* Co2AlSb (space group Pmn2_1): r2SCAN+rVV10 computed E_g 0.00 eV
* lithium bromide, 2D form, biaxial in-plane strain ε = +1.6%: PBE+SOC computed E_g 5.21 eV
* epsilon-diindium trisulfide: TPSS computed E_g 0.81 eV; vs experimental value: In2S3 (beta, tetragonal, I41/amd): band gap 2.0 eV (single crystal, optical absorption)
* BaLiTeF (space group P4/nmm): PBE+D3(BJ) computed E_g 2.62 eV
* Al3As2Sb (space group Imm2), -1% uniaxial strain along [010]: GGA-PBEsol computed E_g 0.98 eV
* CuGaBr4, sheet, +2% biaxial strain in its plane: HSE computed E_g 1.83 eV
* HfZrO4 (space group Cmmm), at 12 GPa: r²SCAN computed E_g 4.34 eV
* InAlO3 (space group P6_3/mmc): PBEsol+D3(BJ) computed E_g 2.24 eV
* BaSrHf2O6 (space group Imm2), pressure: 20 GPa: GLLB-SC computed E_g 7.13 eV
* Al4P3As (space group I-42m), (001)-plane biaxial strain: -0.5%: HSE06@PBE computed E_g 2.05 eV
* SbAsSe2Te, 2D form: HSE computed E_g 1.08 eV
* CrTe (space group Fm-3m): HSEsol computed E_g 0.00 eV; vs experimental value: CrTe (B8_1 (NiAs type), P63/mmc): band gap 0 eV (metallic, no gap)
* yttrium dicarbide (space group P6/mmm): rSCAN computed E_g 0.00 eV; vs experimental value: YC2 (CaC2 type (C11a), body-centred tetragonal, I4/mmm): band gap 0 eV (a metal, no gap)
* InGaSb2 (space group P3m1): BLYP+D3 computed E_g 0.00 eV; vs experimental value: Ga0.5In0.5Sb (alloy, F-43m): band gap 0.43 eV
* Ga4AlP5 (space group R3m): HSE computed E_g 2.26 eV
* SrC2N2S2 (space group C2/c), (001)-plane biaxial strain: -3%: GGA-PBEsol computed E_g 3.62 eV
* InGaAsSb (space group P3m1), (0001)-plane biaxial strain: +0.5%: GGA-PBE computed E_g 0.00 eV
* Cr3Te4 (space group C2/m), spins antiparallel between neighbouring (010) planes: HSE computed E_g 0.00 eV
* Ga5AlAs6 (space group Cm): GGA-PBEsol computed E_g 0.22 eV
* cadmium monoantimonide (space group Pbca), (001)-plane biaxial strain: +1%: GGA-PBE computed E_g 0.00 eV; vs experimental value: unstrained CdSb (Pbca): band gap 0.45 eV (300 K, quoted from Ermanis and Miller)
* TaSnSe4, sheet, +1% biaxial strain in its plane: AM05 computed E_g 0.00 eV
* CaNi2GaSi (space group I4mm): GGA-PBE computed E_g 0.00 eV
* wurtzite copper monochloride (space group P6_3mc), (0001)-plane biaxial strain: +3%: GW (G0W0@LDA) computed E_g 1.74 eV; vs experimental value: unstrained CuCl (F-43m): band gap 3.4 eV (direct)
* CaZnF2I2 (space group R-3m): LDA computed E_g 2.78 eV